Computed values

Crystal & Symmetry & measured & Theory & Remark & Result \\
\hline
Fe2Co2Pt3 & I4mm & - & EAM (force field) & doubtful: it relaxed to a cell whose proportions differ from the given one's by over 8% & elastic stiffness c44 107.1 GPa \\
cubic boron monophosphide & - & highest zone-centre phonon 794 cm⁻¹ (zinc blende, 300 K, Raman scattering) & GFN1-xTB (tight binding) & without LO-TO splitting & ω$_{max}$(Γ) 783 cm^-1 \\
VCr$_{3}$C$_{4}$ & Pmmm & - & DFT (r2SCAN) & - & magnetic moment 0.73 μB/atom \\
YSc$_{2}$N$_{3}$ & P-3m1 & - & DFT (PBE) & without LO-TO splitting & ω$_{max}$(Γ) 606 cm^-1 \\